r²SCAN run on Rb3K2AgBi2 (space group R-3m) finished: volume = 41.3 Å^3/atom
HSE06 run on Y₃PBi₂ (space group No. 164) finished: volume = 28.1 Å^3/atom
PBEsol run on perovskite BaSnO₃ finished: volume = 14.0 Å^3/atom; vs experimental value: volume = 13.87 Å³/atom (diffraction)
HSE06 run on Ba₂CaMoO₆ (space group No. 12) finished: volume = 14.7 Å^3/atom; vs experimental value: Ba2CaMoO6 (Fm-3m): volume = 14.71 Å³/atom (diffraction)
PBEsol run on ZnGa2S4 (space group P-42m) finished: volume = 20.4 Å^3/atom
r2SCAN+SOC run on PdCu₃ (space group No. 63) finished: volume = 12.5 Å^3/atom; vs experimental value: PdCu3 (P4/mmm): volume = 12.50 Å³/atom (diffraction)
PET-OMat-S (machine-learned potential) run on SrMgAu₂Si₂ (space group No. 164) finished: volume = 20.7 Å^3/atom
r2SCAN+rVV10 run on MnTeF (space group P3m1) (remark: not the ground state) finished: volume = 20.1 Å^3/atom
LDA run on Cd₂Zr₃O₈ (space group No. 12) finished: volume = 13.7 Å^3/atom
optB88-vdW run on TiAuNiAl (space group No. 216) finished: volume = 14.9 Å^3/atom
PBEsol+D3 run on MgCdTe₂ (space group No. 115), +1.2% biaxial strain in the (001) plane finished: volume = 33.3 Å^3/atom
r²SCAN run on RbK₂Cu₃P₂ (space group No. 166) finished: volume = 23.7 Å^3/atom
r2SCAN+rVV10 run on TaTiSi (space group No. 189) finished: volume = 15.5 Å^3/atom
PET-OMat-S (machine-learned potential) run on BaAgAl₆ (space group No. 123) finished: volume = 21.9 Å^3/atom
PET-OMat-S (machine-learned potential) run on Zn₃S₂Se (space group No. 119) finished: volume = 21.3 Å^3/atom
PBEsol run on PtCu₅ (space group No. 123) finished: volume = 12.0 Å^3/atom